Computed values

glaserite-type Rb3NaRu2O8; r2SCAN; calculated max. energy gap near EF: 1.102 eV; calculated electronic gap between occupied and empty levels: 1.102 eV
BaSb2P (C2/m), neutral Ba vacancy, 32-atom cell; HSE06; calculated max. energy gap near EF: 0.246 eV; calculated electronic gap between occupied and empty levels: 0.000 eV
HgZn3O4 (Pmn2_1); HSE06 (remark: doubtful); calculated max. energy gap near EF: 1.239 eV
Al2SSe2 (I4_1md); HSE12; calculated max. energy gap near EF: 3.890 eV; calculated electronic gap between occupied and empty levels: 3.890 eV
LiNi2IO6 (R3), neutral vacant oxygen site (4-fold site), supercell of 40 atoms; LDA+U; calculated max. energy gap near EF: 0.623 eV; calculated electronic gap between occupied and empty levels: 0.288 eV
beta-TaNO, lanthanum atom occupying a tantalum lattice site, on 1 of 8 sublattice sites; r2SCAN; calculated max. energy gap near EF: 2.170 eV; calculated electronic gap between occupied and empty levels: 2.170 eV; vs observed: undoped TaNO (P21/c): band gap 2.4 eV
Y2Sc3AlN6 (Pm), neutral aluminum-on-yttrium antisite (site 2 of 2), supercell of 24 atoms; GW (G₀W₀@r2SCAN); calculated max. energy gap near EF: 1.572 eV; calculated electronic gap between occupied and empty levels: 1.572 eV
SnAt2, aluminum atom occupying a tin lattice site in a sheet, on 1 of 12 sublattice sites; HSE06; calculated max. energy gap near EF: 1.107 eV; calculated electronic gap between occupied and empty levels: 0.877 eV; net spin magnetization integrated over the cell: 1 μB; largest single-site spin moment (m_max): 0.266 μB
Ga3AlP2As2 (Fmm2), tin atom occupying a phosphorus lattice site, on 1 of 8 sublattice sites; HSE06; calculated max. energy gap near EF: 1.153 eV; calculated electronic gap between occupied and empty levels: 0.000 eV
PbSnO3 (R-3c), In substituting for Sn, 1 in 6; HSE06; calculated max. energy gap near EF: 2.429 eV; calculated electronic gap between occupied and empty levels: 0.000 eV; net spin magnetization integrated over the cell: 1 μB; largest single-site spin moment (m_max): 0.116 μB; vs observed: undoped PbSnO3 (Fd-3m): band gap 2.8 eV (powder, UV-vis diffuse reflectance)
AgMnO2 (C2/m); r2SCAN+rVV10 (remark: not the ground state); calculated max. energy gap near EF: 0.213 eV; calculated electronic gap between occupied and empty levels: 0.213 eV; vs observed: band gap 1.43 eV (powder, indirect optical transition)
Ga6Al9As2P10Sb3 (C2), dopants close together; r2SCAN50; calculated max. energy gap near EF: 3.439 eV; calculated electronic gap between occupied and empty levels: 3.439 eV